Simulation summary

CdCu2SiSe4 in I-4; PBEsol; lattice constant a: 5.615 Å; lattice constant c: 11.22 Å
Ni2Ge in P63/mmc; PBEsol; lattice constant a: 3.975 Å; lattice constant c: 5.012 Å [measured: a = 3.96 Å (NiAs type)]
AlGa3In2Sb6 in P3m1, Ge-on-Sb substitution (site 6 of 6), 1 in 18; r2SCAN; lattice constant a: 4.421 Å; lattice constant c: 21.71 Å; mean distance from the doped site to its 4 nearest neighbours: 2.498 Å; change in volume per atom: -1.328 %
CuPt-ordered GaInP2 in R3m, Ti-on-In substitution, 1 in 7; PBEsol; lattice constant a: 3.972 Å; lattice constant c: 19.71 Å; mean distance from the doped site to its 4 nearest neighbours: 2.388 Å; change in volume per atom: -1.127 %
fcc Pd, Cd on a lattice site, 1 in 27; PBEsol; lattice constant a: 3.885 Å; mean distance from the doped site to its 12 nearest neighbours: 2.759 Å; change in volume per atom: 0.958 %
Sc2YN3 in Immm; PBEsol; lattice constant a: 3.247 Å; lattice constant b: 4.625 Å; lattice constant c: 9.766 Å
In2Sc3N5 in C2/m, Ti-on-Sc substitution (site 1 of 2), 11.1% Ti; PBE; lattice constant a: 10.73 Å; lattice constant b: 3.249 Å; lattice constant c: 7.937 Å; mean distance from the doped site to its 6 nearest neighbours: 2.190 Å; change in volume per atom: -0.926 %
Ag3Sb in Pmm2; PBE; lattice constant a: 3.293 Å; lattice constant b: 4.786 Å; lattice constant c: 5.115 Å [measured: a = 3.008, b = 4.828, c = 5.214 Å (diffraction, on the paper's own axes)]
AlGaSbAs in R3m; PBE; lattice constant a: 4.242 Å; lattice constant c: 20.62 Å; density: 4.549 g/cm³; mean distance to the nearest neighbour: 2.543 Å; mean distance from Sb to its 4 nearest neighbours: 2.645 Å; mean distance from As to its 4 nearest neighbours: 2.540 Å
D03-ordered AlFe3, Cd-on-Al substitution, 1 in 8; PBE; lattice constant a: 5.776 Å; mean distance from the doped site to its 8 nearest neighbours: 2.578 Å; change in volume per atom: 2.100 %
Al2GaN3 in Cm; PBE; lattice constant a: 11.57 Å; lattice constant b: 3.158 Å; lattice constant c: 7.478 Å
MoW3O12 in P4, F-on-O substitution (site 4 of 6), 4.17% F; PBEsol; lattice constant a: 5.326 Å; lattice constant c: 7.771 Å; mean distance from the doped site to its nearest neighbour: 2.025 Å; change in volume per atom: 2.276 %
WAlCN in P3m1; PBE; lattice constant a: 3.125 Å; lattice constant c: 5.679 Å
InGa2Al2As5 in Imm2; LDA; lattice constant a: 4.036 Å; lattice constant b: 4.040 Å; lattice constant c: 28.53 Å; density: 4.875 g/cm³; mean distance to the nearest neighbour: 2.457 Å; shortest distance between two atoms: 2.437 Å
Zr3Hf3N4 in Cm, O-on-N substitution (site 4 of 4), 25% O; PBEsol; lattice constant a: 15.63 Å; lattice constant b: 3.217 Å; lattice constant c: 5.575 Å; mean distance from the doped site to its 6 nearest neighbours: 2.302 Å; change in volume per atom: 0.214 %
MoCaO4 in I41/a; LDA; lattice constant a: 5.135 Å; lattice constant c: 11.06 Å [measured: a = 5.226, c = 11.43 Å (scheelite, 298 K, X-ray diffraction)]
Zn2SSe in P-4m2, Sb-on-Se substitution, under +3% of biaxial strain in the (001) plane, 1 in 8; PBE; lattice constant a: 4.073 Å; lattice constant c: 5.461 Å; mean distance from the doped site to its 4 nearest neighbours: 2.583 Å; change in volume per atom: 1.282 %
Zr3NbN4 in I4/mmm, O substituting for N (site 3 of 4), 12.5% O; r2SCAN; lattice constant a: 4.532 Å; lattice constant c: 18.31 Å; mean distance from the doped site to its 6 nearest neighbours: 2.318 Å; change in volume per atom: 0.148 %
Ni2Pd3VSi3 in Amm2; PBEsol; lattice constant a: 3.598 Å; lattice constant b: 10.38 Å; lattice constant c: 6.239 Å; density: 8.152 g/cm³; mean distance to the nearest neighbour: 2.381 Å; mean distance from Si to its 9 nearest neighbours: 2.473 Å
TeSe in P4/mmm; PBEsol; lattice constant a: 4.118 Å; lattice constant c: 3.119 Å; density: 6.485 g/cm³; mean distance to the nearest neighbour: 2.912 Å; shortest distance between two atoms: 2.912 Å
Ga3P2As in Cm, Hg substituting for Ga (site 6 of 6), 5.56% Hg; PBE; lattice constant a: 13.14 Å; lattice constant b: 3.956 Å; lattice constant c: 11.24 Å; mean distance from the doped site to its 4 nearest neighbours: 2.530 Å; change in volume per atom: 1.090 %
W2NbS6, Cl-on-S substitution (next to 1 Nb and 2 W) in a sheet, 1 in 30; r2SCAN; lattice constant a: 3.250 Å; lattice constant b: 16.89 Å; height between the outermost atoms: 3.197 Å; mean distance from the doped site to its 3 nearest neighbours: 2.523 Å; change in area per atom: -0.140 %
Si2CGe in P3m1, B-on-C substitution (site 2 of 2), 12.5% B; PBE; lattice constant a: 3.483 Å; lattice constant c: 11.89 Å; mean distance from the doped site to its 4 nearest neighbours: 2.063 Å; change in volume per atom: 0.686 %
Cd2SeTe in R3m, I substituting for Se, 1 in 7; PBEsol; lattice constant a: 4.513 Å; lattice constant c: 21.88 Å; mean distance from the doped site to its 4 nearest neighbours: 3.045 Å; change in volume per atom: 3.245 %
PbTiBa2O6 in P4mm; PBEsol; lattice constant a: 5.799 Å; lattice constant c: 4.269 Å
oP10-FeB4; PBE; lattice constant a: 4.532 Å; lattice constant b: 5.292 Å; lattice constant c: 3.005 Å; density: 4.566 g/cm³; mean distance to the nearest neighbour: 1.767 Å; shortest distance between two atoms: 1.707 Å [measured: a = 4.579, b = 5.298, c = 2.999 Å (diffraction, on the paper's own axes)]
MoSnS4 in P-6m2, Bi substituting for Sn, 1 in 4; r²SCAN+D3(BJ); lattice constant a: 3.393 Å; lattice constant c: 12.22 Å; mean distance from the doped site to its 6 nearest neighbours: 2.649 Å; change in volume per atom: 1.351 %
HfZrTa2S8 in P2/m; PBE+D3(BJ); lattice constant a: 6.009 Å; lattice constant b: 3.447 Å; lattice constant c: 11.50 Å
GaSc2Y3N6 in P2/m; r2SCAN; lattice constant a: 5.810 Å; lattice constant b: 3.300 Å; lattice constant c: 8.146 Å; density: 5.428 g/cm³; mean distance to the nearest neighbour: 2.249 Å; mean distance from Ga to its 6 nearest neighbours: 2.358 Å
GeSi3C3Sn in P3m1; PBE; lattice constant a: 3.378 Å; lattice constant c: 11.58 Å
delta′-Ti2N in I41/amd; PBE; lattice constant a: 4.146 Å; lattice constant c: 8.872 Å [measured: a = 4.14, c = 8.805 Å (α, tetragonal)]
Sb2Se2Te in R-3m, Pb substituting for Sb, 1 in 14; PBE+D3(BJ); lattice constant a: 4.107 Å; lattice constant c: 28.75 Å; mean distance from the doped site to its 6 nearest neighbours: 3.102 Å; change in volume per atom: 0.413 %